Simulation summary

HSE06 predicts that tetragonal GdAu3O6 (I4_1/a, no. 88) has a calculated band gap with spin-orbit coupling of 2.94 eV, a density of 10.12 g/cm³ and an energy above competing phases of 31 meV/atom.
r²SCAN+U gives monoclinic SrFe2O4 (P2_1, no. 4) a volume of 14.9 Å³ per atom. Experimentally, SrFe2O4 (P21/c) has a volume of 14.32 Å³/atom (diffraction).
r²SCAN+rVV10 gives a (211) slab of ullmannite-type IrSbS (remark: may be polar) a surface energy of 1.83 J/m².
HSE06 predicts that trigonal Sr5Ta4O15 (P-3m1, no. 164) has a formation energy of -3.12 eV per atom.
HSE06 gives Tl2Si2O5 (P63/mmc) a calculated band gap of 4.04 eV.
r2SCAN predicts that the (101) surface of BeSiAs2 (P-42c) has a surface energy of 1.17 J/m².
r²SCAN, with HSE06's ε∞ predicts that monoclinic Cu(BF4)F (P2_1/c, no. 14) has a static dielectric constant of 4.0.
Boltzmann equation in PET-MAD, on a structure that the potential relaxed and DFT didn't gives BiInTeO6 (Pna21) (temperature: 300) a mean lattice thermal conductivity at 300 K by the Boltzmann equation in a learned potential of 2.91 W/(m K), a mean lattice thermal conductivity with one isotope of each element at 300 K by the Boltzmann equation in a learned potential of 2.92 W/(m K), a mean width of the phonons, as a share of their frequency, at 300 K by the Boltzmann equation in a learned potential of 2.00 %, a share of the lattice thermal conductivity that is tunnelling between modes at 300 K by the Boltzmann equation in a learned potential of 11.25 %, a share of the heat-carrying phonons' scattering that is by four-phonon collisions at 300 K by the Boltzmann equation in a learned potential of 4.8 % and a free path beyond which half of the heat is carried at 300 K by the Boltzmann equation in a learned potential of 39.0 nm.
HSE06 gives γ-LaB3O6 a volume of 8.9 Å³ per atom. In experiments on LaB3O6 (C2/c), the volume is 10.60 Å³/atom (diffraction).
r²SCAN+U gives orthorhombic ordered W0.5Mo0.5O2 (Cmmm, no. 65) (remark: without scattering by spins) a lattice thermal conductivity along a at 300 K by the Boltzmann equation in r2SCAN+U of 25.72 W/(m K), a lattice thermal conductivity along b at 300 K by the Boltzmann equation in r2SCAN+U of 27.41 W/(m K), a lattice thermal conductivity along c at 300 K by the Boltzmann equation in r2SCAN+U of 66.48 W/(m K), a lattice thermal conductivity in its best direction at 300 K by the Boltzmann equation in r2SCAN+U of 66.48 W/(m K) and a mean lattice thermal conductivity with one isotope of each element at 300 K by the Boltzmann equation in r2SCAN+U of 41.15 W/(m K).
r2SCAN gives a (321) slab of cubic Mg4P6N12Te (I-43m, no. 217) (remark: may be polar) a surface energy of 2.06 J/m².
r²SCAN+rVV10 gives trigonal PbZrSi2Se6 (P312, no. 149) a magnetic moment of 0.00 μB per atom.